First-principles data

HISS predicts that NaCu3O2 in #3 has a calculated min. direct gap of 3.094 eV and a hole effective mass (harmonic mean over directions) of 1.256 mₑ.
HSE06+D3 predicts that H in Pa-3 (at 3 GPa) (remark: without LO-TO splitting) has a top zone-centre optical mode of 4377 1/cm. Measurements on H2 (P63/mmc) at ambient pressure find a highest zone-centre phonon of 4150 cm⁻¹ (coherent Raman spectroscopy of the Q1(0) vibron).